{"compound": "GdNi2Si", "space_group": "Cmcm", "method": "r²SCAN", "heat of formation [eV per atom]": -0.67}
{"compound": "Rb2LiRhBr6", "space_group": "Pnnm", "method": "r2SCAN+rVV10", "heat of formation [eV per atom]": -1.40}
{"compound": "LaNd2Ta3O12", "space_group": "Cmc21", "method": "r2SCAN+rVV10", "heat of formation [eV per atom]": -3.52}
{"compound": "RbPdAuCl4", "space_group": "C2/c", "method": "r²SCAN", "heat of formation [eV per atom]": -1.03}
{"compound": "K2GaF5", "space_group": "I4mm", "method": "r2SCAN+rVV10", "heat of formation [eV per atom]": -2.99}
{"compound": "ZrFe2H4", "space_group": "I4_1/a", "method": "r²SCAN", "heat of formation [eV per atom]": -0.21}
{"compound": "Na2LiSe3", "space_group": "P1", "method": "HSE", "heat of formation [eV per atom]": -0.93}
{"compound": "cubic antiperovskite Ba3SbN", "method": "r2SCAN+rVV10", "heat of formation [eV per atom]": -1.07}
{"compound": "LiMgCoH6", "space_group": "P4/nmm", "method": "r²SCAN", "heat of formation [eV per atom]": -0.34}
{"compound": "K2GeF6", "space_group": "P-3m1", "method": "HSE", "heat of formation [eV per atom]": -2.87, "experiment": "formation enthalpy = -2603 kJ/mol, or -2.998 eV per atom (at 298 K, by solution calorimetry)"}
{"compound": "Cs2Zn3TeS3", "space_group": "C2", "method": "r2SCAN+rVV10", "heat of formation [eV per atom]": -1.08}
{"compound": "CrTiOsO6", "space_group": "P42nm", "method": "r2SCAN+U", "heat of formation [eV per atom]": -2.23}
{"compound": "half-Heusler YAuSn", "space_group": "F-43m", "method": "GGA-PBE", "heat of formation [eV per atom]": -0.88}
{"compound": "Li6Hg2S5", "space_group": "Fmm2", "method": "r²SCAN", "heat of formation [eV per atom]": -1.09}
{"compound": "TlOH (thallous hydroxide)", "space_group": "P2_1", "method": "rev-vdW-DF2", "heat of formation [eV per atom]": -0.84, "experiment": "TlOH (phase not stated): formation enthalpy = -240.4 kJ/mol (298.15 K)"}
{"compound": "NaLaSe2", "space_group": "R-3m", "method": "r2SCAN+rVV10", "heat of formation [eV per atom]": -2.01}